{"compound": "orthorhombic ordered Zr0.25Ti0.75O2", "space_group": "#21", "method": "DFT-PBEsol", "ΔH_f [eV/atom]": -3.19}
{"compound": "rhombohedral ordered Ga0.2Al0.8As", "space_group": "#160", "system": "+1.2% uniaxial strain along [0001]", "method": "PET-OMat-S (machine-learned potential)", "elastic strain energy [meV per atom]": 1.342, "stress along the uniaxial loading direction (positive for tension) [GPa]": 1.484}
{"compound": "rhombohedral NbHfCN", "space_group": "#160", "method": "DFT-PBEsol", "ΔH_f [eV/atom]": -1.29}
{"compound": "orthorhombic CoPt2Ni intermetallic", "space_group": "#65", "system": "+1% biaxial strain in the (010) plane", "method": "DFT-PBEsol", "unit-cell edge length a [angstrom]": 5.399, "lattice constant b [angstrom]": 7.135, "unit-cell edge length c [angstrom]": 2.698, "theoretical density [g/cc]": 16.23, "mean nearest-neighbor separation [angstrom]": 2.612, "minimum first-shell coordination distance d_min of Pt [angstrom]": 2.612}
{"compound": "MoSSe", "space_group": "P-6m2", "system": "+1% biaxial strain in the (0001) plane", "method": "PBE+D3(BJ)", "remark": "doubtful", "direction-averaged optical dielectric constant": 13.92}
{"compound": "NbTaSi4", "space_group": "F222", "method": "PET-OMAD-S (machine-learned potential)", "remark": "without LO-TO splitting", "highest-frequency Γ mode without LO–TO splitting [cm⁻¹]": 409}
{"compound": "tetragonal GeS2", "space_group": "#137", "system": "-3% biaxial strain in the (001) plane", "method": "PBE+D3(BJ)", "elastic strain energy [meV per atom]": 17.43, "mean biaxial stress (tension positive) [GPa]": -4.398}
{"compound": "α-FeNaO2", "space_group": "#166", "method": "DFT-PBEsol", "remark": "not the ground state", "V/N [A^3/atom]": 10.5, "measured": "FeNaO2 (Pna21): volume 13.60 Å³/atom (diffraction)"}
{"compound": "orthorhombic potassium aluminum fluoride KAlF4", "space_group": "#65", "method": "MS2", "effective mass of electrons [m_0]": 0.57}
{"compound": "tetragonal RhCoAl2 intermetallic", "space_group": "#123", "method": "DFT (LDA)", "V/N [A^3/atom]": 12.0}
{"compound": "monoclinic ordered ZnSe0.5Te0.5", "space_group": "#6", "system": "-1.5% biaxial strain in the (001) plane", "method": "DFT-r2SCAN", "unit-cell edge length a [angstrom]": 7.096, "lattice constant b [angstrom]": 4.111, "unit-cell edge length c [angstrom]": 10.28, "theoretical density [g/cc]": 5.606, "mean nearest-neighbor separation [angstrom]": 2.487, "minimum first-shell coordination distance d_min of Te [angstrom]": 2.591}
{"compound": "trigonal ordered CuIn0.5Ga0.5O2", "space_group": "#164", "method": "PBE+U+D3(BJ)", "remark": "doubtful", "harmonic mean of the directional hole effective masses [m_0]": 1.953}
{"compound": "HgZn3S2Se2", "space_group": "P3m1", "method": "DFT-r2SCAN", "frequency of the lowest Γ-point optical mode (negative values denote imaginary frequencies) [cm⁻¹]": 28.22}
{"compound": "monoclinic tungsten manganese cobalt phosphide WMn3Co4P4", "space_group": "#6", "system": "+1.5% biaxial strain in the (100) plane", "method": "DFT-PBEsol", "density of states N(E) averaged over approximately E_F ± 0.4 eV [states/eV per atom]": 0.598, "degree of spin polarisation around E_F [%]": -12.05, "max. atomic spin moment m_s [μ_B]": 3.034}
{"compound": "rhombohedral ordered In0.75Al0.25P", "space_group": "#160", "system": "on the lattice of In3AlAs4", "method": "DFT-PBEsol", "effective mass of electrons [m_0]": 0.04}
{"compound": "rhombohedral Sb2Se2Te", "space_group": "#160", "method": "PBE+D3(BJ)", "theoretical density [g/cc]": 6.311, "mean nearest-neighbor separation [angstrom]": 2.909, "unit-cell edge length a [angstrom]": 4.110, "unit-cell edge length c [angstrom]": 28.55, "mean bond length between the Sb site and its 6 nearest neighbours [angstrom]": 2.942, "measured": "a = 4.112, c = 29.495 Å (diffraction)"}
{"compound": "B2 ScAg", "space_group": "Pm-3m", "method": "SevenNet-l3i5 (machine-learned potential)", "V/N [A^3/atom]": 20.4, "measured": "volume 19.86 Å³/atom (diffraction)"}
{"compound": "As2S2Te", "space_group": "I41md", "method": "HSE06@PBE", "theoretical direct gap E_g,dir [eV]": 2.015}
{"compound": "titanium nitride TiN", "system": "-3.6% uniaxial strain along [111]", "method": "GFN1-xTB (tight binding)", "remark": "without LO-TO splitting", "highest-frequency Γ mode without LO–TO splitting [cm⁻¹]": 300}
{"compound": "trigonal Te", "method": "AM05", "V/N [A^3/atom]": 32.3, "measured": "volume 33.77 Å³/atom (diffraction)"}
{"compound": "monoclinic hafnium platinum selenide HfPtSe4", "space_group": "#10", "system": "+2% biaxial strain in the (100) plane", "method": "r²SCAN+rVV10", "theoretical direct gap E_g,dir [eV]": 0.784}
{"compound": "GeSb2Se2Te2", "system": "two-dimensional structure, +0.75% biaxial strain in its plane", "method": "RPBE", "remark": "doubtful", "IP [eV]": 5.65}
{"compound": "tetragonal lanthanum iron aluminum oxide La3FeAl2O9", "space_group": "#123", "system": "+2.4% biaxial strain in the (001) plane", "method": "WC", "remark": "doubtful", "max. atomic spin moment m_s [μ_B]": 2.754}
{"compound": "CSi2O6", "space_group": "C2", "method": "DFT-PBEsol", "total (electronic + ionic) dielectric constant": 5.6}
{"compound": "ferroelectric NbLiO3", "method": "DFT-PBE", "unit-cell edge length a [angstrom]": 5.186, "unit-cell edge length c [angstrom]": 14.01, "theoretical density [g/cc]": 4.516, "mean nearest-neighbor separation [angstrom]": 1.924, "minimum first-shell coordination distance d_min of Nb [angstrom]": 1.885, "maximum distance from Nb to its first-shell neighbors [angstrom]": 1.885, "measured": "a = 5.148 Å (trigonal, single crystal), density 4.65 g/cm³ (single crystal, 298 K)"}
{"compound": "KSrHfBiO6", "space_group": "F-43m", "system": "+1.5% biaxial strain in the (111) plane", "method": "DFT-PBE", "V/N [A^3/atom]": 14.8}
{"compound": "monoclinic ordered Hg0.5Zn0.5Ga2S4", "space_group": "#5", "system": "at 3 GPa", "method": "DFT-PBE", "maximum distance from S to its first-shell neighbors [angstrom]": 2.532, "volume change [%]": -6.201}
{"compound": "rhombohedral calcium lutetium chromium oxide CaLu2CrO6", "space_group": "#148", "method": "LAK", "max. atomic spin moment m_s [μ_B]": 2.061}
{"compound": "rhombohedral gallium indium phosphide GaIn6P7", "space_group": "#160", "method": "DFT (LDA)", "remark": "doubtful: it includes the strain energy of another functional's geometry", "ΔH_f [eV/atom]": -0.23}
{"compound": "monoclinic W3NbS7Se", "space_group": "#6", "system": "-1.5% uniaxial strain along [010]", "method": "PBE+D3(BJ)", "maximum distance from S to its first-shell neighbors [angstrom]": 2.458, "mean ε_trans [%]": 0.244}
{"compound": "hexagonal AgSc2GeN4", "space_group": "#187", "system": "+1.5% shear strain between [0001] and [11-20]", "method": "DFT-PBEsol", "elastic strain energy [meV per atom]": 0.576, "τ [GPa]": 0.974}
{"compound": "GaAl3O6", "space_group": "R3", "system": "+3% uniaxial strain along [0001]", "method": "DFT-PBEsol", "mean ε_trans [%]": -0.560}